Computed values

Within SevenNet-l3i5 (machine-learned potential), Sc<sub>3</sub>MgS (Cmcm, No. 63) is found to have a volume of 21.6 Å³ per atom.

Rh<sub>4</sub>FeZr (F-43m, No. 216) was studied in r2SCAN meta-GGA, where its volume equals 15.6 Å³ per atom.

Al<sub>6</sub>MnSi<sub>2</sub> (P-62m, No. 189) was studied in DFT-LDA, where its volume equals 14.7 Å³ per atom.

Experimentally, unstrained C4H4GaI3N2 (P-1) has a volume of 19.56 Å³/atom (123 K, diffraction). C4H4GaI3N2 (P-1) (-3.6% biaxial strain in the (010) plane) was studied in r2SCAN+D4, where its volume equals 18.5 Å³ per atom.